DFT results

According to SevenNet-l3i5 (machine-learned potential), L21 AlNbRu₂ has a volume of 15.0 Å3/atom. Experimentally, it has a volume of 14.43 Å³/atom (diffraction).
At the PBEsol level, CNNbW (space group Pmm2, no. 25) shows a volume of 10.5 Å3/atom.
According to r2SCAN, AlGa₂InO₆ (space group R3, no. 146) (+0.5% uniaxial strain parallel to [1-100]) has a volume of 10.1 Å3/atom.
According to PBEsol, AgInSe₂ (space group P3m1, no. 156) has a volume of 27.6 Å3/atom. In the lab, AgInSe2 (I-42d) shows a volume of 27.00 Å³/atom (diffraction).
According to PBE+D3(BJ), CuS₂Sb (space group Pmn2₁, no. 31) has a volume of 20.2 Å3/atom. Experimentally, CuS2Sb (Pnma) has a volume of 20.70 Å³/atom (diffraction).
According to SevenNet-0 (machine-learned potential), CdMgGa4O8 (space group F-43m) (+1% biaxial strain in the (001) plane) has a volume of 11.5 Å3/atom.
At the PBE level, δ3-MoN ((0001) in-plane biaxial strain of -2%) shows a volume of 9.8 Å3/atom. As measured, unstrained MoN (P63mc) has a volume of 10.01 Å³/atom (diffraction).
According to r2SCAN, Co2NiSi6 (space group P-3m1) has a volume of 12.6 Å3/atom.